First-principles data

zinc-blende InP in F-43m, cubic
functional: GFN1-xTB (tight binding)
theoretical Vickers hardness (H_v, empirical model): 3.909 GPa
polycrystalline longitudinal sound velocity: 4.751 km/s
transverse acoustic velocity v_T in polycrystalline form: 2.388 km/s
elastic-constant Debye temperature T_D: 266.9 K
observed: microindentation hardness 4.3 GPa (300 K), longitudinal speed of sound 5.13 km/s, transverse speed of sound 3.103 km/s (zincblende, 300 K, one of two shear modes), Debye temperature 420 K (cubic, 300 K)

Pb3ZrSn2O9 in Cmmm
functional: GGA-PBEsol
V/N: 14 Å^3/atom

ScGe2SbTe5 in P3m1, trigonal
functional: r²SCAN
electron band mass: 0.21 m_0

ScInGa2O6 in R3, rhombohedral, ε_[1-100] = -2.4%, uniaxial
functional: GGA-PBEsol
cell length c: 14.13 Å
ρ_calc: 6.053 g cm⁻³
average nearest-neighbor distance ⟨d_NN⟩: 1.967 Å
minimum distance from Ga to its nearest neighbors: 1.928 Å
d_max from Ga to its first coordination shell: 2.100 Å
mean lateral strain ε_lat: 0.845 %

In3P2Sb in I-4m2, tetragonal, under 4.5 GPa
functional: GGA-PBEsol
V/N: 26 Å^3/atom

HfZrSi2O8 in I-4m2, tetragonal, ε_[100] = +1.2%, uniaxial
functional: GGA-PBE
strain energy per atom: 1.515 meV per atom
σ (uniaxial, tension positive): 3.910 GPa

GeSi3 in P3m1, trigonal, (10-10) in-plane biaxial strain of +1%
functional: GFN1-xTB (tight binding)
strain energy per atom: 2.229 meV per atom
average in-plane stress (σ_xx + σ_yy)/2 (tensile > 0): 1.564 GPa

Ca2TiVO6 in P-1, triclinic
functional: PBE+U
ΔE_f: -3.2 eV atom⁻¹

InAgO in Pma2, orthorhombic
functional: rev-vdW-DF2
d_max from In to its first coordination shell: 2.174 Å

CsRbMnCl4 in I4mm, tetragonal, spin polarisation off
functional: PW91
remark: doubtful: it includes the strain energy of another functional's geometry
energy relative to the FM-initialized state: 2733 meV per Mn atom

Tl2CdGeTe4 in I-42m, tetragonal, ε_[001] = -1%, uniaxial
functional: GGA-PBE
V/N: 34 Å^3/atom
observed: unstrained Tl2CdGeTe4 (I-42m): volume 31.08 Å³/atom (175 K, diffraction)

zinc-blende HfC in F-43m, cubic
functional: GGA-PBEsol
V/N: 16 Å^3/atom